First-principles data

1. SnSeO5 (C2/c): DFT-r2SCAN strong-absorption onset (α = 10 μm⁻¹) 4.120 eV, optical reflectivity at a wavelength of 589 nm 9.867 %, index of refraction at 589 nm 1.916, 589 nm extinction coefficient 0.000, index of refraction at 193 nm 2.024, 193 nm extinction coefficient 0.574
2. Sc3Ru2Ni (P4/mmm, No. 123), (110) facet, thickness t = 4.5 Å: DFT-r2SCAN γ_surf 1.89 J/m2
3. Ti3In2 (R-3m), (0001) surface, 4.9 Å film: DFT-HSE06 theoretical band-gap energy 0.00 eV
4. Pb2Sb2O4ICl (Amm2, No. 38): DFT-HSE06 atomic volume 21.1 Å³/atom
5. BiSbAs2 (Pm), Si substituting for As (next to 2 Bi and 4 Sb), 1 in 16: r2SCAN+SOC average DOS within approximately ±0.4 eV of the Fermi level 0.175 states/eV per atom
6. Ti3NTe (Cmcm, No. 63), neutral H in an interstitial position, relative to the pure elements, supercell of 30 atoms: r2SCAN+SOC (remark: doubtful: it includes the strain energy of another functional's geometry) formation energy E_f -0.37 eV
7. HgTl (Pm-3m, No. 221), (110) facet, thickness t = 8.0 Å: r2SCAN+SOC work function φ 3.94 eV
8. NbIr (Pmma), Ti substituting for Nb (site 2 of 2), 1 in 12: DFT-PBEsol substitution energy -0.37 eV
9. HfAuAg (P4/nmm, No. 129): MS-B86bl average DOS within approximately ±0.4 eV of the Fermi level 0.404 states/eV per atom
10. Ga5P2Sb3 (R3m, No. 160), (11-20) facet, thickness t = 6.2 Å: TASK ionization energy 5.04 eV
11. Pb4SnS5 (C2/m, No. 12): DFT-HSE06 theoretical maximum bandgap in the neighbourhood of the Fermi energy 0.716 eV, theoretical energy separation between the highest filled and lowest empty states 0.716 eV [measured: Pb0.8Sn0.2S (alloy, Pnma): band gap 1.22 eV (295 K, diffuse reflectance)]
12. Pd2Au5Zn (Pbam, No. 55), Ga substituting for Au (site 3 of 3), 1 out of 20: DFT-r2SCAN a 5.741 Å, cell parameter along the b axis 11.42 Å, lattice parameter c 3.978 Å, mean distance between the dopant and its 12 nearest neighbours 2.813 Å, lattice volume change on a per-atom basis -0.470 %
13. Mg4In5Ga (P4/mmm, No. 123): DFT-r2SCAN ΔE_f -0.09 eV per atom
14. Ba2MgAu, (110)-oriented film, approximately 8 Å thick, indexed in the ordered unit cell, with Ag on the outermost Au sites: DFT-r2SCAN theoretical band-gap energy 0.00 eV
15. Cd2ZnS2Te (P3m1, No. 156), (11-20) facet, thickness t = 8.3 Å: HSE03+SOC CBM depth below vacuum 3.81 eV
16. Hf2Ti2Se7Te (Pm, No. 6): r2SCAN+D3(BJ) atomic volume 24.3 Å³/atom